* MgHg₂STe₂ in P3m1, (112̄0) face, thickness t = 4.5 Å: hybrid DFT (HSE06) ionization potential 6.00 eV
* GeSiN₂O in Cc, (010) face, thickness t = 11.2 Å: DFT (LDA) ionization potential 6.87 eV
* ordered In₀.₅Ga₀.₅P₀.₅Sb₀.₅ in P3m1, (112̄0) face, thickness t = 8.4 Å: DFT (r2SCAN) ionization potential 5.02 eV
* m-zirconia, (010) face, thickness t = 5.2 Å: HSE06@PBE ionization potential 5.09 eV
* GeBiSbTe4 in R3m, sheet, 1 layer: DFT (LDA) ionization potential 5.17 eV
* ordered SnS₀.₂₅Se₁.₇₅ in Pm, two-dimensional crystal, 1 monolayer: PBE+D3(BJ) (remark: doubtful) ionization potential 6.01 eV
* PbSiC₂ in P3m1, (112̄0) face, thickness t = 6.8 Å: DFT (PBE) ionization potential 4.72 eV
* MgTiO3, neutral Mg-on-Ti antisite in a sheet, 30-atom cell: DFT (r2SCAN) (remark: doubtful) ionization potential 4.85 eV
* In3PAsSb in Cm, (010) surface, 8.9 Å film: SCAN ionization potential 5.05 eV
* Cd₂P₃I in C2/c, (001) face, thickness t = 7.4 Å: PBE+D3(BJ) ionization potential 4.76 eV
* ordered Mg₀.₇₅Zn₀.₂₅O in R3̄m, (112̄0) face, thickness t = 6.0 Å: vdW-DF-C09 ionization potential 4.57 eV
* zinc-blende gallium phosphide, (110) face, thickness t = 15.4 Å: DFT (r2SCAN) ionization potential 5.54 eV [lab value: ionisation energy 6.01 eV ((110) face)]
* α-NaVO3 in C2/c, (001) surface, 11.1 Å film: DFT (PBEsol) ionization potential 6.86 eV
* Cd₂Hg₃ZnTe₆ in Cm, (010) face, thickness t = 20.2 Å: DFT (r2SCAN) ionization potential 5.13 eV
* MgZnHF₃ in Cmcm, (110) face, thickness t = 13.5 Å: HSE06@PBE ionization potential 9.22 eV
* InGaS3 in R3c, (11-20) surface, 12.7 Å film: DFT (PBEsol) ionization potential 6.61 eV
* rock-salt zinc oxide in Fm3̄m, (110) face, thickness t = 6.0 Å: DFT (PBEsol) ionization potential 5.25 eV [lab value: ZnO (P63mc): ionisation energy 7.3 eV (n-type, photoelectric emission)]
* Sc₂Se₂Te in R3̄m, two-dimensional crystal, 3-layer: hybrid DFT (HSE06) ionization potential 6.24 eV
* MoSSe in P-3m1, sheet, 1 layer: DFT (LDA) (remark: doubtful) ionization potential 5.40 eV
* lutetium fluoride (LuF₃) in P3̄m1, (101̄0) face, thickness t = 6.7 Å: DFT (PBE) ionization potential 8.91 eV
* ordered GaAs₀.₄Sb₀.₆ in Imm2, (100) face, thickness t = 6.3 Å: DFT (r2SCAN) ionization potential 5.00 eV
* WSeTe in P-3m1, sheet, 4 layers: rev-vdW-DF2 ionization potential 4.37 eV
* α-germanium selenide in Pnma, two-dimensional crystal, 1 monolayer: hybrid DFT (HSE06) ionization potential 4.75 eV [lab value: GeSe (orthorhombic (GeS-type, Pnma)): ionisation energy 5.47 eV (photoemission)]
* wurtzite aluminum arsenide, (112̄0) face, thickness t = 10.0 Å: hybrid DFT (HSE06) ionization potential 5.92 eV [lab value: AlAs (F-43m): ionisation energy 6 eV]
* Rb₅Sr₂Bi₃ in I4/mmm, (100) face, thickness t = 11.7 Å: DFT (PBEsol) ionization potential 2.50 eV
* TeSe in C2, (100) face, thickness t = 5.6 Å: DFT (PBE) ionization potential 5.40 eV
* ordered CuIn₀.₅Al₀.₅O₂ in C2/m, (010) face, thickness t = 4.6 Å: DFT (PBE) ionization potential 4.76 eV
* PbSn₃O₄ in P4mm, two-dimensional crystal, 2-layer: DFT (LDA) (remark: doubtful) ionization potential 3.79 eV
* HfSnO4 in P21/c, (001) surface, 10.8 Å film: DFT (PBE) ionization potential 6.68 eV
* cuprite cuprous oxide, (111) face, thickness t = 9.7 Å: DFT (PBEsol) ionization potential 4.86 eV [lab value: ionisation energy 5.78 eV ((111) face, 90 K, 6 eV laser photoemission)]
* CuPt-ordered InAlP2 in R3m, (11-20) surface, 6.1 Å film: DFT (PBE) ionization potential 5.45 eV
* Cd2ZnS2Se in P3m1, (11-20) surface, 4.1 Å film: DFT (PBE) ionization potential 5.97 eV